Within vdW-DF-cx, an ultrathin sheet of rhombohedral Bi2Te3 (#166) (1 layer) is found to have a theoretical E_g (direct) of 1.270 eV. In experiments on bulk Bi2Te3 (R-3m), the smallest direct gap is 0.18 eV.
Within r2SCAN, the C_N defect (next to 1 In and 3 Sc) in orthorhombic ordered Sc0.5In0.5N (#31) (1 in 16) is found to have a substitution energy E_sub of 4.11 eV.
The V_Mo^× defect in orthorhombic ordered W0.5Mo0.5N (#25) (32-atom cell, from the pure elements) was studied in r2SCAN (remark: doubtful: it includes the strain energy of another functional's geometry), where its ΔE_f equals -1.51 eV.
orthorhombic ordered InBr0.5I0.5 (#38) was studied in PET-MAD-S 1.6 (machine-learned potential) (remark: without LO-TO splitting), where its highest optical phonon frequency at Γ equals 96 1/cm.
Within MACE-MPA-0 (machine-learned potential), Zn4TeS3 (P-43m) is found to have an average volume per atom of 22.6 A^3/atom.
Within PET-OMat-S (machine-learned potential), the Se_S^× defect (next to 3 Zn) in monoclinic ordered Pb3ZnS1.5Se2.5 (#6) (32-atom cell, from the pure elements) is found to have a ΔE_f of -0.10 eV.
Within PBEsol, wurtzite CdTe (#186) is found to have a lattice constant a of 4.592 Å and a c of 7.530 Å. Experimentally, CdTe (P63mc) has a = 4.57, c = 7.47 Å.
An ultrathin sheet of monoclinic Hf2ZrS6 (#12) (2 layers) was studied in PBE+D3(BJ), where its electron affinity χ equals 5.27 eV.